| Compound | Symmetry | System | measured | Theory | Remark | Result |
|---|---|---|---|---|---|---|
| Pb3Si | R3m, #160 | - | - | TPSS | - | average DOS within approximately ±0.2 eV of the Fermi level 0.268 states/eV per atom; Fermi velocity averaged over the Fermi surface 6.034 10⁵ m/s |
| WTiCAl | R3m, #160 | - | - | DFT (r2SCAN) | - | average DOS within approximately ±0.2 eV of the Fermi level 0.600 states/eV per atom; Fermi velocity averaged over the Fermi surface 3.383 10⁵ m/s |
| Ni2PF | R-3m, #166 | - | - | DFT (LDA) | - | average DOS within approximately ±0.2 eV of the Fermi level 0.374 states/eV per atom; Fermi velocity averaged over the Fermi surface 2.449 10⁵ m/s |
| Ti3IrSi4 | Pm, #6 | ε_[001] = -3%, uniaxial | - | DFT (PBE) | - | average DOS within approximately ±0.2 eV of the Fermi level 0.538 states/eV per atom |
| Sr2FeBiO6 | Fm-3m | - | - | DFT (PBEsol) | not the ground state; doubtful | average DOS within approximately ±0.2 eV of the Fermi level 0.236 states/eV per atom; spin polarisation of the electronic states near the Fermi level -82.45 % |
| Ti2Ta2Ru5Al | Amm2 | -2% uniaxial strain along [001] | - | DFT (PBEsol) | doubtful | average DOS within approximately ±0.2 eV of the Fermi level 0.338 states/eV per atom |
| Ni6BSi2 | P-62m, #189 | +1% biaxial strain parallel to (0001) | - | DFT (PBEsol) | - | average DOS within approximately ±0.2 eV of the Fermi level 0.470 states/eV per atom |
| NiAu2InSn | P3m1, #156 | - | - | MS2 | - | average DOS within approximately ±0.2 eV of the Fermi level 0.417 states/eV per atom |
| TaNbN2 | P-6m2, #187 | - | - | DFT (LDA) | - | average DOS within approximately ±0.2 eV of the Fermi level 0.082 states/eV per atom |
| MnFeSSe | - | sheet | - | DFT (LDA) | doubtful | average DOS within approximately ±0.2 eV of the Fermi level 0.709 states/eV per atom; spin polarisation of the electronic states near the Fermi level -34.71 %; maximum local spin moment 1.989 Bohr magnetons |
| Hf3Zr | Pmm2 | at 1 GPa | - | r²SCAN+SOC | - | average DOS within approximately ±0.2 eV of the Fermi level 0.691 states/eV per atom; Fermi velocity averaged over the Fermi surface 3.763 10⁵ m/s |
| PbRuO3 | Pm-3m | - | - | rSCAN | - | average DOS within approximately ±0.2 eV of the Fermi level 0.276 states/eV per atom; spin polarisation of the electronic states near the Fermi level -45.41 %; maximum local spin moment 1.499 Bohr magnetons |
| SnSeTe | - | sheet | - | PW91 | - | average DOS within approximately ±0.2 eV of the Fermi level 0.630 states/eV per atom |
| Ni3Ag3Sn2 | Pm, #6 | - | - | WC | - | average DOS within approximately ±0.2 eV of the Fermi level 0.497 states/eV per atom |
| Nb3V3C4 | P4mm, #99 | pressurized to 2.5 GPa | - | DFT (r2SCAN) | - | average DOS within approximately ±0.2 eV of the Fermi level 0.583 states/eV per atom; spin polarisation of the electronic states near the Fermi level -11.36 %; maximum local spin moment 0.875 Bohr magnetons |
| TiGe | P6_3/mmc, #194 | - | - | DFT (PBE) | - | average DOS within approximately ±0.2 eV of the Fermi level 0.290 states/eV per atom; Fermi velocity averaged over the Fermi surface 3.061 10⁵ m/s; VRH shear modulus G 16.50 GPa; E_Hill 46.37 GPa; Hill-averaged Poisson ratio 0.405 |
| ScCo4Si | P-6m2, #187 | at the lattice parameters of YCo4Si | - | DFT (PBE) | - | average DOS within approximately ±0.2 eV of the Fermi level 1.160 states/eV per atom; spin polarisation of the electronic states near the Fermi level -63.18 %; maximum local spin moment 1.576 Bohr magnetons |
| ZrSnTe4 | P-3m1, #164 | +0.5% biaxial strain parallel to (0001) | - | rVV10 | - | average DOS within approximately ±0.2 eV of the Fermi level 0.396 states/eV per atom |
| CoPtBr4 | - | sheet | - | optB86b-vdW | - | average DOS within approximately ±0.2 eV of the Fermi level 1.187 states/eV per atom; spin polarisation of the electronic states near the Fermi level -37.87 %; maximum local spin moment 2.161 Bohr magnetons |
| Ni3Sn2Sb2 | C2/m | +2.25% shear strain between [010] and [100] | - | DFT (PBEsol) | - | average DOS within approximately ±0.2 eV of the Fermi level 0.432 states/eV per atom; elastic strain energy 1.423 meV atom⁻¹; shearing stress (τ) 1.143 GPa |
| AlB2-type YB2 | P6/mmm, #191 | - | - | DFT (LDA) | - | average DOS within approximately ±0.2 eV of the Fermi level 0.327 states/eV per atom; Fermi velocity averaged over the Fermi surface 6.052 10⁵ m/s |
| Pt2GeSi | Pmc21 | -1% biaxial strain in the (001) plane | - | DFT (PBE) | - | average DOS within approximately ±0.2 eV of the Fermi level 0.246 states/eV per atom; elastic strain energy 2.334 meV atom⁻¹; mean in-plane stress σ_∥ (positive = tensile) -2.285 GPa |
| Cs2CuF4 | I4/mmm, #139 | pressurized to 2 GPa | - | DFT (LDA) | doubtful: the run may have ended in a false, metastable or unconverged electronic or spin state | average DOS within approximately ±0.2 eV of the Fermi level 0.501 states/eV per atom; maximum local spin moment 0.000 Bohr magnetons |
| L12 Fe3Pt | - | ε_[001] = +1%, uniaxial | unstrained Fe3Pt (Pm-3m): ordered moment 2.7 μB (for Fe) | DFT (PBEsol) | - | average DOS within approximately ±0.2 eV of the Fermi level 1.149 states/eV per atom; spin polarisation of the electronic states near the Fermi level -37.38 %; maximum local spin moment 2.537 Bohr magnetons; elastic strain energy 0.345 meV atom⁻¹; stress along the uniaxial loading direction (positive for tension) 0.771 GPa |
| anti-rutile Ti2N | - | under biaxial strain of -2.4% in the (001) plane, other dimensions fixed | - | optB88-vdW | - | average DOS within approximately ±0.2 eV of the Fermi level 0.489 states/eV per atom |
| Pt2Pd3RuSi3 | Pm | -0.75% uniaxial strain along [100] | - | DFT (PBE) | - | average DOS within approximately ±0.2 eV of the Fermi level 0.407 states/eV per atom |
| IrNi3Si4 | Pm | - | - | r²SCAN+rVV10 | - | average DOS within approximately ±0.2 eV of the Fermi level 0.248 states/eV per atom |
| rock-salt CdTe | - | - | - | SCAN | - | average DOS within approximately ±0.2 eV of the Fermi level 0.371 states/eV per atom; Fermi velocity averaged over the Fermi surface 5.620 10⁵ m/s |
| Ru2HgSi | P4/mmm, #123 | ε_[110] = -2.4%, uniaxial | - | LAK | - | average DOS within approximately ±0.2 eV of the Fermi level 0.957 states/eV per atom; Fermi velocity averaged over the Fermi surface 3.438 10⁵ m/s |
| rock-salt AgF | Fm-3m | +2.4% uniaxial strain along [001] | - | DFT (LDA) | doubtful | average DOS within approximately ±0.2 eV of the Fermi level 0.235 states/eV per atom |
| Mo6PtAl | Pm-3, #200 | - | - | DFT (LDA) | doubtful | average DOS within approximately ±0.2 eV of the Fermi level 0.624 states/eV per atom |
| ThCu2Ge2 | P4/nmm, #129 | - | - | optB88-vdW | - | average DOS within approximately ±0.2 eV of the Fermi level 0.302 states/eV per atom |